1. ZnMg3Si2O8 in R-3m: PBEsol E_f -2.60 eV atom⁻¹
2. PbMg in C2/m: PBE+D3 DOS within ~0.2 eV of EF 0.429 states/eV per atom, mean carrier speed at the Fermi energy 9.379 10⁵ m/s
3. Cd6Ni16Ge7 in Fm-3m: PBE a 11.62 angstrom
4. Ti2Si in R-3m: PBE (remark: without LO-TO splitting) highest Γ-point phonon frequency 407 1/cm
5. MnSe in P63/mmc: PBEsol atomic volume 17.7 Å³/atom [measured: MnSe (P63mc): volume 24.70 Å³/atom (diffraction)]
6. GaAlSb2 in P-4m2: GW (G0W0 from PBE) calculated electronic band gap 1.23 eV
7. GaInSe2, atomically thin sheet: PBEsol (remark: doubtful) valence band maximum below the vacuum level 6.07 eV
8. HfMnO3 in R3c: PBEsol+U calculated minimum direct band gap 3.475 eV
9. ZrHfCN in R3m, (0001) plane strained biaxially by -2.4%, remaining dimensions unchanged: PBEsol average distance from each atom to its closest neighbor 2.244 angstrom, minimum first-shell distance around Zr 2.262 angstrom, d_max from Zr to its first coordination shell 2.281 angstrom
10. Al2InYO6 in R32: revPBE (remark: doubtful: it includes the strain energy of another functional's geometry) E_f -2.50 eV atom⁻¹
11. body-centered cubic tungsten: PBEsol atomic volume 15.8 Å³/atom [measured: volume 15.85 Å³/atom (diffraction)]
12. hexagonal close-packed niobium: LDA calculated electronic band gap 0.00 eV [measured: Nb (phase not stated): band gap 0 eV (a metal, no gap)]